When Rb₂GeBr₄ (P4₂/m) is calculated with r2SCAN meta-GGA, the volume is 41.5 Å3/atom.
When trizinc diborate (Zn₃(BO₃)₂) (R3c) is calculated with r2SCAN meta-GGA, the volume is 10.5 Å3/atom. When Zn3(BO3)2 (Cc) is measured, the volume is 11.16 Å³/atom (diffraction).
When FeMnGe (P6̄2m) is calculated with r2SCAN meta-GGA, the volume is 13.1 Å3/atom.
When stannite Cu2CdSnSe4 (I-42m) is calculated with r²SCAN+rVV10, the volume is 24.2 Å3/atom. In experiments on it, the volume is 24.26 Å³/atom (diffraction).
We ran r2SCAN meta-GGA on MgHgSeS (R3m) and found that its volume is 26.0 Å3/atom.
When Cu₂BaO₄ (I4₁/a) is calculated with r²SCAN+U, the volume is 13.3 Å3/atom.
When Ru₄HgTl₃O₁₄ (R3̄m) is calculated with r2SCAN meta-GGA, the volume is 12.2 Å3/atom.
When GaLaSb₂ (C222₁) is calculated with r²SCAN+rVV10, the volume is 27.6 Å3/atom.
We ran r²SCAN+rVV10 on GaC₅NH₅I₃ (P1̄) and found that its volume is 18.5 Å3/atom. Measurements on GaC5NH5I3 (P-1) find a volume of 18.78 Å³/atom (123 K, diffraction).
When V₂Sc₂C₃ (C2/m) is calculated with r2SCAN meta-GGA, the volume is 12.3 Å3/atom.
When Be₂SeS (P3m1) is calculated with HSE06 hybrid DFT, the volume is 15.7 Å3/atom.
We ran DFT (PBEsol) on IrTa₃Ge₂C (Fd3̄m) and found that its volume is 14.2 Å3/atom.
When TlTi6O4N4 (Pmmn) is calculated with r2SCAN meta-GGA, the volume is 11.9 Å3/atom.
We ran DFT (PBEsol) on La2Ni2Si (Cmcm) and found that its volume is 20.9 Å3/atom.
When Ti₂HfN₃ (Cmcm) is calculated with r2SCAN meta-GGA, the volume is 10.3 Å3/atom.
When Mn₂Cs₃Se₄ (Cmcm) is calculated with r²SCAN+rVV10, the volume is 35.6 Å3/atom.